We ran r²SCAN on MnP-type nickel monosilicide and found that its mean atomic volume is 11.9 Å³ per atom. In experiments on NiSi (Pnma), the volume is 12.10 Å³/atom (diffraction).
We ran PBE+D3 on orthorhombic cesium lead bromide and found that its mean atomic volume is 40.0 Å³ per atom. In experiments on CsPbBr3 (Pnma), the volume is 39.66 Å³/atom (293 K, diffraction).
We ran PBE0 on zinc antimonate (P4$_2$/mnm) and found that its mean atomic volume is 11.3 Å³ per atom. As measured, ZnSb2O6 (P42/mnm) has a volume of 11.19 Å³/atom (diffraction).
When CsCu$_2$I$_3$ (Cmcm) is calculated with revPBE, the mean atomic volume is 41.9 Å³ per atom. In experiments on it, the volume is 35.30 Å³/atom (diffraction).
We ran r2SCAN+rVV10 on L21 Rh$_2$MnGe and found that its mean atomic volume is 13.6 Å³ per atom.
We ran PBE0 on cubic tantalum carbide and found that its mean atomic volume is 11.0 Å³ per atom. Experimentally, it has a volume of 11.04 Å³/atom (diffraction).
When L12 PdCu$_3$ is calculated with AM05, the mean atomic volume is 12.2 Å³ per atom. Experimentally, it has a volume of 12.56 Å³/atom (diffraction).
When rock-salt manganese(II) oxide is calculated with HSE06, the mean atomic volume is 10.8 Å³ per atom. In the lab, it shows a volume of 10.98 Å³/atom (diffraction).